DFT results

| Formula | Space group | Functional | Remark | Result | measured |
|---|---|---|---|---|---|
| MAX-phase Nb2GaC | - | rVV10 | - | density of states within about 0.2 eV of the Fermi level 0.454 states/eV per atom | - |
| CsCl-type PdIn | - | r2SCAN meta-GGA | - | density of states within about 0.2 eV of the Fermi level 0.316 states/eV per atom; mean Fermi velocity 11.45 10⁵ m/s | - |
| rock salt YS | - | r2SCAN meta-GGA | - | volume 21 Å³/atom | volume = 20.65 Å³/atom (diffraction) |
| YSc2InN4 | Pmm2, #25 | WC | doubtful: it includes the strain energy of another functional's geometry | formation energy -1.6 eV/atom | - |
| Ge2SbInS5 | P3m1, #156 | DFT-LDA | doubtful: it includes the strain energy of another functional's geometry | formation energy -0.4 eV/atom | - |
| SnGeSi3 | R3m | MACE-MPA-0 (machine-learned potential) | - | volume 24 Å³/atom | - |
| In2AlAs3 | I-4m2, #119 | GGA-PBE | - | lattice constant a 4.261 Å; lattice constant c 18.11 Å; density 4.861 g/cm³; mean distance to the nearest neighbour 2.586 Å; shortest distance from In to its first shell of neighbours 2.655 Å; longest distance from In to its first shell of neighbours 2.666 Å | - |
| hexagonal Laves phase TaFe2 | - | revPBE | - | magnetic moment 0.9 μB/atom | - |